DFT results

In2PAs (#156) was studied in DFT (LDA) (remark: doubtful), where its Hill-averaged shear modulus GH equals 29.01 GPa, its Hill-averaged Young's modulus equals 75.34 GPa, its elastic tensor component C11 equals 105.2 GPa, its elastic tensor component C12 equals 48.61 GPa, its elastic tensor component C13 equals 33.32 GPa and its elastic tensor component C33 equals 120.7 GPa.
hcp Ru (P63/mmc) (+1.5% biaxial strain in the (10-10) plane) was studied in EAM (force field), where its atomic volume equals 14.1 Å3/atom. In experiments on unstrained Ru (P63/mmc), the volume is 13.57 Å³/atom (diffraction).